We ran PET-OMAD-S (machine-learned potential) on TiVSi4 [Amm2, No. 38] and found that its volume is 13.3 Å³/atom.
Measurements on MgGeO3 (C2/c) find a volume of 10.88 Å³/atom (293 K, diffraction). We ran rigid-ion Morse (force field) on magnesium metagermanate (MgGeO3) [C2/m, No. 12] and found that its volume is 11.1 Å³/atom.
When H2YGaO4 [Pm, No. 6] is calculated with MACE-MPA-0 (machine-learned potential), the volume is 10.0 Å³/atom.
When TiFe2Sn (Fm-3m) is measured, the volume is 14.01 Å³/atom (diffraction). When Heusler TiFe2Sn [Fm-3m] is calculated with DFT (LDA), the volume is 12.9 Å³/atom.
When Mn2PtNi9 [Cmmm, No. 65] is calculated with SevenNet-0 (machine-learned potential), the volume is 11.5 Å³/atom.
In experiments on AlAs (F-43m), the volume is 22.67 Å³/atom (diffraction). When aluminium arsenide (AlAs) is calculated with MACE-MPA-0+D3(BJ) (machine-learned potential), the volume is 22.8 Å³/atom.
We ran DFT-PBEsol on Li4CaPbTa4O14 [Cmmm, No. 65] and found that its volume is 11.8 Å³/atom.
When Ti3NbCN3 [R3m, No. 160] is calculated with MACE-MPA-0 (machine-learned potential), the volume is 10.0 Å³/atom.
We ran DFT-PBEsol on WMoSi4 [C2/m] and found that its volume is 13.3 Å³/atom.
Experimentally, SrO (Fm-3m) has a volume of 14.99 Å³/atom (diffraction). When rock-salt strontia [Fm-3m, No. 225] is calculated with SevenNet-l3i5 (machine-learned potential), the volume is 17.6 Å³/atom.
When pyrochlore lanthanum hafnium oxide [Fd-3m, No. 227] is calculated with MACE-MPA-0 (machine-learned potential), the volume is 14.3 Å³/atom.
When SiSe2 (Ibam) is measured, the volume is 28.28 Å³/atom (diffraction). When silicon(IV) selenide (SiSe2) [P3121, No. 152] is calculated with MACE-MPA-0 (machine-learned potential), the volume is 26.3 Å³/atom.